Computed values

* TaLu3O7 in P-1: HSE computed band gap 5.09 eV
* Ta2Ba4Se9 in C2/c, v(Ta)⁰ center: r²SCAN change of the net moment by a vacancy 1 μB
* Zn2BiLi3O6 in Fddd: r2SCAN+rVV10 net moment 0.00 μB/atom
* Al4Tb3PrCa4Te16 in P1: HSE (remark: 4f levels left out) computed band gap 1.87 eV
* rutile SnO2 in P42/mnm: r2SCAN+rVV10 shear modulus 98 GPa, Young's modulus 256 GPa; vs measured: shear modulus 101.7 GPa, Young's modulus 263 GPa (298 K)
* RbPd2As2 in C2/m, (001) surface: r²SCAN work function 0.88 eV
* Ra2P2S6 in P21/c: HSE computed least direct gap 4.34 eV
* CrWAs4 in C2/m: r²SCAN density 8.81 g/cm³, energy above competing phases 66 meV/atom, cohesive energy 3.93 eV/atom, states at Fermi level 0.20 per eV per atom
* CoLaO3 in P-1: r2SCAN+U volume 11.5 Å³/atom; vs measured: CoLaO3 (Pm-3m): volume 11.15 Å³/atom (diffraction)
* Zn4Li13N7 in R3m: HSE computed band gap 0.90 eV
* Ga3V in I4/mmm, (101) surface: r2SCAN+rVV10 surface energy 1.60 J/m2
* GaFe22B6 in Fm-3m, (111) surface: r²SCAN surface energy 2.35 J/m2
* CuK4Rb13C18O18N18 in C2: r²SCAN density 3.04 g/cm³, energy above competing phases 21 meV/atom, cohesive energy 5.10 eV/atom
* GaTlTe2 in I4/mcm, (110) surface: r2SCAN+rVV10 ionization energy 4.50 eV
* GaRu2Sc in P4/mmm: r²SCAN (remark: the magnetic order is undecided) net moment 0.09 μB/atom
* Hf19C16As4 in P-3m1: r2SCAN+rVV10 bulk modulus 217 GPa